{"compound": "Ti3Nb2Cr3N8", "space_group": "No. 6", "method": "SevenNet-0 (machine-learned potential)", "polycrystalline shear modulus in the Voigt-Reuss-Hill approximation [GPa]": 60.84, "polycrystalline Young's modulus (Hill) [GPa]": 164.8}
{"compound": "ScTi3C4", "space_group": "No. 65", "method": "GFN1-xTB (tight binding)", "polycrystalline shear modulus in the Voigt-Reuss-Hill approximation [GPa]": 110.9, "polycrystalline Young's modulus (Hill) [GPa]": 284.3}
{"compound": "ErNbMo4", "space_group": "F-43m", "method": "PET-OMat-S (machine-learned potential)", "polycrystalline shear modulus in the Voigt-Reuss-Hill approximation [GPa]": 51.65, "polycrystalline Young's modulus (Hill) [GPa]": 141.5, "C11 [GPa]": 241.3, "C12 [GPa]": 151.3, "C44 [GPa]": 56.64}
{"compound": "CoNiCu", "space_group": "No. 156", "method": "EAM (force field)", "polycrystalline shear modulus in the Voigt-Reuss-Hill approximation [GPa]": 70.31, "polycrystalline Young's modulus (Hill) [GPa]": 183.2, "C11 [GPa]": 275.9, "C12 [GPa]": 108.6, "C13 [GPa]": 82.74, "C33 [GPa]": 291.1}
{"compound": "rutile tin dioxide", "space_group": "No. 136", "system": "started as Imma", "experimental value": "shear modulus = 98 GPa (polycrystal, ultrasonic), Young's modulus = 233 GPa, C11 = 261.7 GPa (cassiterite (rutile structure), 298 K), C12 = 177.2 GPa (cassiterite (rutile structure), 298 K), C13 = 156 GPa (single crystal, ultrasonic pulse superposition), C33 = 449 GPa (single crystal, ultrasonic pulse superposition)", "method": "rigid-ion Morse (force field)", "polycrystalline shear modulus in the Voigt-Reuss-Hill approximation [GPa]": 116.7, "polycrystalline Young's modulus (Hill) [GPa]": 296.1, "C11 [GPa]": 302.2, "C12 [GPa]": 188.1, "C13 [GPa]": 131.4, "C33 [GPa]": 421.6}
{"compound": "AlBAs2", "space_group": "No. 115", "method": "r²SCAN", "polycrystalline shear modulus in the Voigt-Reuss-Hill approximation [GPa]": 68.34, "polycrystalline Young's modulus (Hill) [GPa]": 166.3, "C11 [GPa]": 193.7, "C12 [GPa]": 26.64, "C13 [GPa]": 61.58}
{"compound": "ScIn2GaO6", "space_group": "No. 146", "method": "MACE-MPA-0 (machine-learned potential)", "polycrystalline shear modulus in the Voigt-Reuss-Hill approximation [GPa]": 70.48, "polycrystalline Young's modulus (Hill) [GPa]": 184.9, "C11 [GPa]": 284.6, "C12 [GPa]": 138.3, "C13 [GPa]": 102.7, "C33 [GPa]": 233.2}
{"compound": "NbCrCN", "space_group": "No. 156", "method": "MACE-MPA-0 (machine-learned potential)", "polycrystalline shear modulus in the Voigt-Reuss-Hill approximation [GPa]": 107.2, "polycrystalline Young's modulus (Hill) [GPa]": 283.8, "C11 [GPa]": 406.9, "C12 [GPa]": 192.7, "C13 [GPa]": 193.2, "C33 [GPa]": 440.3}